DFT results

Calculations on marcasite-type OsP₂ with vdW-DF2 yield a ΔEf of -0.37 eV/atom. Experiment gives OsP2 (Pnnm) a formation enthalpy of -33 kcal/mol (298 K).

Calculations on inverse spinel CuFe₂O₄ in Imma with RPBE yield an a-axis length of 5.821 Å, a b-axis lattice constant of 5.832 Å and a unit cell dimension c of 9.139 Å.

Calculations on B33 ZrNi with r²SCAN+D3 yield a ΔEf of -0.46 eV/atom. In experiments on it, the formation enthalpy is -97.1 kJ/mol (powder, calorimetry).

With PBE0, we obtain for K₂Ce(PO₄)₂ in I4₁/amd a theoretical electronic band gap of 4.05 eV. Experiment gives K2Ce(PO4)2 (P21/c) a band gap of 2.46 eV (optical absorption).